First-principles data

We ran GFN1-xTB (tight binding) on BN [P63/mmc] (+2% biaxial strain in the (0001) plane, other dimensions held) (remark: without LO-TO splitting) and found that its highest-frequency Γ mode without LO–TO splitting is 1140 1/cm. When unstrained BN (hexagonal, P63/mmc) is measured, the highest zone-centre phonon is 1370 cm⁻¹ (Lorentz oscillator parameters from literature infrared data).
We ran GFN1-xTB (tight binding) on Al4P2AsSb [Pmm2] (-1% uniaxial strain along [010]) (remark: without LO-TO splitting) and found that its highest-frequency Γ mode without LO–TO splitting is 416 1/cm.
We ran r2SCAN on a sheet of HfTe2 (remark: without LO-TO splitting) and found that its highest-frequency Γ mode without LO–TO splitting is 184 1/cm.
When a 2D form of ZrS$_{2}$ is calculated with PET-OMAD-S (machine-learned potential) (remark: without LO-TO splitting), the highest-frequency Γ mode without LO–TO splitting is 337 1/cm.
When NbP [I4$_{1}$md] (under 7.5 GPa pressure) is calculated with LAK (remark: without LO-TO splitting), the highest-frequency Γ mode without LO–TO splitting is 396 1/cm. Measurements on NbP (I41md) at ambient pressure find a highest zone-centre phonon of 391 cm⁻¹ (single crystal, Raman at room temperature).
We ran PET-OMat-S (machine-learned potential) on LaFeO$_{2}$S [P4/mmm] (remark: without LO-TO splitting) and found that its highest-frequency Γ mode without LO–TO splitting is 444 1/cm.
We ran PBE on 2H delafossite CuGaO$_{2}$ (remark: without LO-TO splitting) and found that its highest-frequency Γ mode without LO–TO splitting is 717 1/cm. In the lab, CuGaO2 (rhombohedral delafossite, R-3m) shows a highest zone-centre phonon of 729 cm⁻¹ (Raman spectroscopy).
We ran PBEsol on Ag$_{5}$NiSn$_{2}$ [Pmm2] (remark: without LO-TO splitting) and found that its highest-frequency Γ mode without LO–TO splitting is 181 1/cm.
We ran MACE-MPA-0+D3(BJ) (machine-learned potential) on YPaO4 [I41/amd] (remark: without LO-TO splitting) and found that its highest-frequency Γ mode without LO–TO splitting is 647 1/cm.
When CdInScO$_{4}$ [R3m] is calculated with SevenNet-l3i5 (machine-learned potential) (remark: without LO-TO splitting), the highest-frequency Γ mode without LO–TO splitting is 560 1/cm.
When LiAlSn$_{2}$P$_{4}$ [I-4] is calculated with PET-OMat-S (machine-learned potential) (remark: without LO-TO splitting), the highest-frequency Γ mode without LO–TO splitting is 443 1/cm.
We ran GFN1-xTB (tight binding) on MoSSe [P-6m2] (-0.75% equibiaxial strain in (0001)) (remark: doubtful: it relaxed to a cell whose proportions differ from the given one's by over 8%; without LO-TO splitting) and found that its highest-frequency Γ mode without LO–TO splitting is 394 1/cm. In experiments on MoSSe (Janus 2H-type monolayer, P3m1), the highest zone-centre phonon is 441 cm⁻¹ (monolayer, 298 K, Raman).